Compound & Space group & System & Theory & Remark & Result & lab value \\
\hline
rutile GeO2 & P42/mnm & -0.8% uniaxial strain along [100] & DFT-PBE & - & softest optical mode frequency at q = 0 (negative if unstable) 151.2 1/cm & - \\
CuPt-ordered Ga₂PAs & - & - & DFT (LDA) & without LO-TO splitting & highest Γ-point phonon frequency 361 1/cm & - \\
tetragonal Si₂CGe & No. 122 & +1.5% biaxial strain in the (100) plane & DFT (LDA) & without LO-TO splitting & highest Γ-point phonon frequency 696 1/cm & - \\
rhombohedral nickel oxide & No. 166 & - & DFT-PBE & - & formation energy from the elements -0.60 eV atom⁻¹ & formation enthalpy -239.7 kJ/mol, or -1.242 eV/atom (powder, 298 K, experimental value from Kubaschewski's thermochemical tables) \\
Cd3SeTe2 & I-4m2 & -0.8% biaxial strain in the (001) plane & DFT-PBEsol & - & energy relative to the unstrained structure 0.637 meV atom⁻¹; mean in-plane normal stress in the tension-positive convention -0.338 GPa & - \\
orthorhombic W₂MoSi₆ & No. 21 & +3% biaxial strain in the (001) plane & CHGNet 0.3.0 (machine-learned potential) & - & softest optical mode frequency at q = 0 (negative if unstable) 27.52 1/cm & - \\
cubic LaZn & No. 221 & - & DFT-PBEsol & - & crystal density 6.755 g cm⁻³; mean nearest-neighbor separation 3.195 Å; cell parameter a 3.689 Å; La-site bond length averaged over the 8 nearest neighbours 3.195 Å & a = 3.75 Å (B2 (CsCl type)) \\
tetragonal BaSrNb₂O₆ & No. 123 & -1.5% biaxial strain in the (001) plane & DFT-PBE & - & calculated band gap 0.00 eV & - \\
Ca3AsSb & Pm-3m & -1.2% uniaxial strain along [110] & PET-OMat-S (machine-learned potential) & - & softest optical mode frequency at q = 0 (negative if unstable) -61.29 1/cm & - \\
cubic cerium nitride & No. 225 & - & DFT (LDA) & - & DOS within ~0.2 eV of EF 0.982 states/eV per atom; mean Fermi speed 2.644 10⁵ m/s & - \\
trigonal CdHgSeTe & No. 156 & -0.5% uniaxial strain along [0001] & DFT-PBEsol & - & average volume per atom 31.4 Å³/atom & - \\
trigonal CrFeAs₂ & No. 164 & +1.5% biaxial strain in the (0001) plane & DFT (LDA) & - & DOS within ~0.2 eV of EF 0.748 states/eV per atom; mean Fermi speed 2.915 10⁵ m/s; spin polarization around the Fermi energy 48.07 %; largest atomic spin magnetic moment 2.292 Bohr magnetons & - \\
Sr2CP2Cl2 & C2/m & -2% biaxial strain in the (001) plane & GLLB-SC & - & hole conductivity effective mass (directional harmonic mean) 0.982 m_e & - \\
monoclinic yttrium orthoaluminate & No. 8 & - & SCAN & - & calculated minimum direct band gap 4.335 eV & - \\
rhombohedral Y₃Sc₄N₇ & No. 166 & R-3m order with 14% unlike pairs & DFT-PBE & - & average volume per atom 12.9 Å³/atom & - \\
orthorhombic CrFePtPd & No. 25 & +1.12% shear strain between [001] and [010] & vdW-DF-cx & - & magnetic moment per atom 0.00 μB/atom & - \\
hexagonal MgCo₂ & No. 194 & spins alternating (11-20) planes & DFT-PBE & - & magnetic moment per atom 0.00 μB/atom & - \\
cubic CdAgZn₂ & No. 225 & - & DFT-PBE & - & average volume per atom 16.6 Å³/atom & - \\
W3Ti4MoSi8 & Pm & -0.8% biaxial strain in the (010) plane & DFT-r2SCAN & - & DOS within ~0.4 eV of EF 0.571 states/eV per atom; energy relative to the unstrained structure 1.736 meV atom⁻¹; mean in-plane normal stress in the tension-positive convention -2.612 GPa & - \\
rhombohedral CaTlScN₂ & No. 160 & - & PET-OMat-S (machine-learned potential) & - & softest optical mode frequency at q = 0 (negative if unstable) 92.06 1/cm & - \\
rhombohedral InAlO₃ & No. 161 & -0.5% biaxial strain in the (10-10) plane & GW (G0W0 from PBEsol) & - & calculated band gap 3.87 eV & - \\
monoclinic MgHgZn₂O₄ & No. 8 & - & DFT-PBEsol & - & formation energy from the elements -1.44 eV atom⁻¹ & - \\
In4BP5 & Cm & -1% biaxial strain in the (001) plane & GFN1-xTB (tight binding) & - & average volume per atom 22.9 Å³/atom & - \\
YGa2 & P6/mmm & -1.5% uniaxial strain along [0001] & DFT-r2SCAN & - & c 4.079 Å; crystal density 6.146 g cm⁻³; mean nearest-neighbor separation 2.662 Å; average transverse strain 0.174 % & unstrained YGa2 (AlB2 type, P6/mmm): a = 4.217, c = 4.111 Å \\
YbSnWO6 & P4mm & at 9 GPa & SevenNet-0 (machine-learned potential) & - & average volume per atom 13.2 Å³/atom & - \\
MgSn3O4 & P4mm & - & rVV10 & without LO-TO splitting & highest Γ-point phonon frequency 594 1/cm & - \\
CrMnPBi & P3m1 & - & DFT-PBE & - & magnetic moment per atom 1.20 μB/atom & - \\
CuBiOTe & P4/nmm & +1% biaxial strain in the (001) plane, other dimensions held & MACE-MPA-0 (machine-learned potential) & - & energy relative to the unstrained structure 1.803 meV atom⁻¹; mean in-plane normal stress in the tension-positive convention 1.382 GPa & - \\
triclinic BaNi₂Al₂O₇ & No. 2 & - & PBE+U & - & cell parameter a 5.705 Å; cell length b 8.223 Å; c 8.231 Å & - \\
SnCdS2 & P4/mmm & - & DFT-PBEsol & - & average volume per atom 21.6 Å³/atom & - \\
hexagonal Ba₃SrNb₂O₉ & No. 194 & - & DFT-r2SCAN & - & cell parameter a 6.021 Å; c 15.90 Å; crystal density 5.518 g cm⁻³; mean nearest-neighbor separation 2.158 Å; shortest Sr nearest-neighbour distance 2.433 Å; distance from strontium to the furthest atom in its first coordination sphere 2.433 Å & a = 6.064, c = 15.38 Å (diffraction) \\
hexagonal zirconium carbide & No. 194 & - & SCAN & - & DOS within ~0.2 eV of EF 0.081 states/eV per atom & - \\